First-principles data

crystal  symmetry  case  lab value  theory  calculated band gap [eV]
Sn3HfSSe7  Cm  -  -  HSE06  0.5
Co2In3Ni2  R3m  -  -  r2SCAN  0.0
SrCu2Se4  I4_1/a  +3.6% (001) biaxial strain, out-of-plane dimension fixed  -  PBEsol  0.0
Hg2Cd2SeTe3  P3m1  -  -  HSE06  0.3
Ag3Cd  Pm-3m  -  -  PBEsol  0.0
TiMoSiC3  P3m1  -  -  HSE06  0.0
NbRh  P4/mmm  -  band gap = 0 eV (L1_0, a metal, no gap)  WC  0.0
V2MoS8  Cmm2  -  -  OFR2  0.0
Cd3PtAu2  P4/mmm  -  -  HSE06  0.0
ZrPd6Ga  Amm2  +0.5% biaxial strain parallel to (001)  -  r2SCAN  0.0
In6N5As  P31m  uniaxial ε_[11-20] = -2.4%, ε_⊥ = 0  -  HSE06  0.4
rock-salt LuBi  Fm-3m  -0.5% uniaxial strain along [001]  unstrained LuBi (Fm-3m): band gap = 0 eV (metallic, no gap)  PBEsol  0.0
C5H10N2Te2  C2/c  -  -  PBEsol  1.4
Sc2GeSe  Cmcm  on the lattice of Sc2SiSe  -  r2SCAN  0.0
ordered Ni3Si0.5Ge0.5  P4/mmm  P4/mmm-type order, 33% pairs of dissimilar atoms  -  PBEsol  0.0
SrTe3  P-42_1m  pressure: 0.5 GPa  -  GAM  0.8
Mg2LaZnAs3  P6_3/mmc  same cell size and shape as Mg2LaZnP3  -  HSE06  0.8
C34H42N6NiS4  P-1  -  -  HSE06+D3(BJ)  1.3
C3H6S  P2_1/c  pressure: 3 GPa  -  mTASK  2.7
ZrRhCuIn  F-43m  -  -  r2SCAN  0.0
ordered Cd0.25Zn0.75O  R-3m  +2% (0001) biaxial strain, out-of-plane dimension fixed  Cd0.25Zn0.75O (alloy, P63mc): band gap = 2.46 eV (film, near-band-edge luminescence)  HSE06  1.7
Pd3InSnBi  R3  -  -  PBEsol  0.0
Au2In2Bi  P-3m1  same cell size and shape as Au2In2Sb  -  LDA  0.0
Zn2V3MnO8  R-3m  +1.5% (0001) biaxial strain, out-of-plane dimension fixed  -  PBEsol+DMFT  0.0
W3SSe5  Cm  -  -  HSE03  0.0
P4SO6  P2_1/c  pressure: 3 GPa  -  HSE06+D3(BJ)  3.8
Mg2Be2ZnTe5  R3m  pressure: 1 GPa  -  PBEsol  0.0
ordered Sn0.6Si0.4  R3m  -  -  N12  0.0
CsKNH5  Cm  -  -  r2SCAN  3.6
C8H18N2O4  C2/m  -  -  LDA  4.8
Hf2CoIr2NiAl2  P-4m2  -  -  r2SCAN  0.0
hexagonal GaTe  P6_3/mmc  -  GaTe (P63/mmc): smallest direct gap = 1.45 eV (film, optical transmission)  HSE06+D3(BJ)  0.9